Simulation summary

r²SCAN run on Zn2ScSbO6 (R3) finished: average volume per atom = 11 A^3/atom
r2SCAN0 run on Lu2MgTe4 (Fd-3m, cubic) finished: average volume per atom = 34 A^3/atom
r2SCAN+rVV10 run on CdI2-type silicon disulfide (P-3m1, trigonal) finished: average volume per atom = 18 A^3/atom; vs experimental value: SiS2 (I-42d): volume 21.34 Å³/atom (diffraction)
r²SCAN run on InAsO3 (Pnma, orthorhombic) finished: average volume per atom = 13 A^3/atom
r²SCAN run on BaHg8 (C2/m) finished: average volume per atom = 28 A^3/atom
r2SCAN+U run on Rb2Cu9CdV6O26 (Pm, monoclinic) finished: average volume per atom = 12 A^3/atom
r2SCAN+rVV10 run on HfSn2F8 (C2/m, monoclinic) finished: average volume per atom = 17 A^3/atom
r²SCAN run on BaCaGe (Pnma, orthorhombic) finished: average volume per atom = 33 A^3/atom
rev-vdW-DF2 run on Bi2Ge3Se6 (R-3m) finished: average volume per atom = 25 A^3/atom
r²SCAN run on Fe4Ni3 (I4/mmm, tetragonal) finished: average volume per atom = 11 A^3/atom
r²SCAN run on Ag2Mo3Te3O16 (C2, monoclinic) finished: average volume per atom = 14 A^3/atom; vs experimental value: volume 14.22 Å³/atom (293 K, diffraction)
rev-vdW-DF2 run on HgSbAs (R3m, rhombohedral) finished: average volume per atom = 30 A^3/atom
r²SCAN run on Sr3(SeO3)2Cl2 (C2, monoclinic) finished: average volume per atom = 19 A^3/atom
r2SCAN+rVV10 run on ZnInAsSe (P-4m2, tetragonal) finished: average volume per atom = 25 A^3/atom
r²SCAN run on ZnBe2Te3 (Imm2, orthorhombic) finished: average volume per atom = 24 A^3/atom
HSEsol run on Zr2CuSb3 (P-4m2, tetragonal) finished: average volume per atom = 21 A^3/atom; vs experimental value: volume 22.51 Å³/atom (diffraction)